Simulation summary

Within LDA, a (11-20) slab of ordered CdSe0.5Te0.5 (space group #156) (film 8.9 angstroms in thickness) is found to have an ionization potential of 5.76 eV.

ZrSe3 (space group P21/m) was studied in r2SCAN+D3(BJ), where its cell length a equals 5.426 Å, its b equals 3.759 Å, its lattice parameter c equals 9.476 Å, its theoretical density equals 5.687 g/cc, its mean nearest-neighbour distance equals 2.540 Å and its cell angle beta (conventional cell) equals 97.46 °. In the lab, it shows a = 5.411, b = 3.749, c = 9.44 Å (on the paper's own axes).

A 2D sheet of SiC (space group #187) (1-layer) was studied in r2SCAN+rVV10, where its energy of cleavage equals 0.40 J m⁻².

YLuB4C4 (space group P4/m) was studied in r2SCAN, where its theoretical density equals 5.926 g/cc, its mean nearest-neighbour distance equals 1.743 Å, its cell length a equals 5.318 Å, its lattice parameter c equals 3.519 Å, its average distance from Y to its 16 nearest neighbors equals 2.690 Å and its average distance from Lu to its 16 nearest neighbors equals 2.682 Å.

Within HSE06@PBE, a sheet of Ga2TeSe (space group P63mc) (1 layer) is found to have a calculated minimum vertical band gap of 1.996 eV. Experiment gives GaTe0.5Se0.5 (alloy, monoclinic, C2/m) a band gap of 1.8 eV (nanostructure, photoluminescence).

A (110) slab of B2 MnV (film 15.9 angstroms in thickness) was studied in PBE (remark: doubtful: it includes the strain energy of another functional's geometry), where its surface energy per unit area equals 3.31 J m⁻².

Within MACE-MPA-0 (machine-learned potential), Li8Se3S (space group Pm-3m) is found to have a compression modulus of 34 GPa.

A neutral F vacancy (VF) (site 1 of 4) in NiMg3F8 (space group #10) (24-atom supercell) was studied in PBEsol, where its average outward relaxation of the first-neighbor shell around the defect equals 0.187 Å and its largest displacement magnitude among host-lattice atoms equals 0.376 Å.